Calculated properties

DD-r2SCANH gives ordered Mg0.25Zn0.25Cd0.5Te (space group Cm) ((010) biaxial strain, ε = -1.5%) a computed lowest direct band-gap energy E_dir of 2.312 eV.
MEAM (force field) gives D022 VPd3 (space group I4/mmm) (+4.5% shear strain between [100] and [001]) a lowest q = 0 optical phonon frequency ν_opt (minus sign if imaginary) of 144.3 1/cm.
rVV10 gives SO2 (space group P2_12_12_1) a mean atomic volume of 17.0 Å^3/atom. As measured, SO2 (Aea2) has a volume of 18.45 Å³/atom (143 K, diffraction).
PET-OMat-S (machine-learned potential) gives Li3Co4Ni2Ge3 (space group Imm2) a bulk elastic modulus of 146 GPa.
HISS gives Co6Zn3SiGe2 (space group Cmmm) an electronic density of states near the Fermi level (within about 0.4 eV) of 0.327 states/eV per atom and a mixing energy relative to Co2ZnSi and Co2ZnGe in the P4/mmm structure of 8.362 meV atom⁻¹.
DFT-r2SCAN gives RbCd4P2As (space group R-3m) (remark: without LO-TO splitting) a maximum zone-center phonon frequency (no LO-TO splitting) of 271 1/cm.
DFT-PBEsol predicts that Ba3FeBi2O9 (space group P-3m1) has a ΔH_f of -1.92 eV/atom.
DFT-PBEsol gives CaIn3 (space group Fm-3m) a lowest q = 0 optical phonon frequency ν_opt (minus sign if imaginary) of 84.73 1/cm.